Calculated properties

| Compound | Symmetry | Case | Functional | Result | lab value |
|---|---|---|---|---|---|
| Ta | Fm-3m | - | CHGNet 0.3.0 (machine-learned potential) | volume 18.8 Å3/atom | Ta (P-421m): volume = 18.41 Å³/atom (diffraction) |
| GaAl₄N₂P₃ | I4̄m2, #119 | +0.5% uniaxial strain along [001] | DFT-HSE06 | calculated band gap 0.57 eV | - |
| indium gallium aluminum phosphide (InGaAl₅P₇) | R3m, #160 | +2% biaxial strain in the (0001) plane | GFN1-xTB (tight binding) | volume 22.9 Å3/atom | - |
| lithium aluminum sulfide (LiAlS₂) | R3m, #160 | - | RPA@r2SCAN | formation energy from the elements -1.52 eV per atom | - |
| TiNb₄ intermetallic | C2/m, #12 | +1.6% uniaxial strain along [100] | DFT-PBEsol | volume 17.4 Å3/atom | - |
| zirconium palladium germanide (ZrPdGe₂) | P4/nmm, #129 | - | MACE-MPA-0 (machine-learned potential) | volume 17.6 Å3/atom | - |
| Zn4O3S | I-42m | - | DFT-PBEsol | calculated minimum direct band gap 0.769 eV | - |
| α-Ti | P63/mmc | +2.25% shear strain between [0001] and [11-20] | SG4 | avg. Fermi velocity vF 2.588 10⁵ m/s; energy difference ΔE with respect to the unstrained lattice 1.230 meV atom⁻¹; shear stress τ 0.998 GPa | - |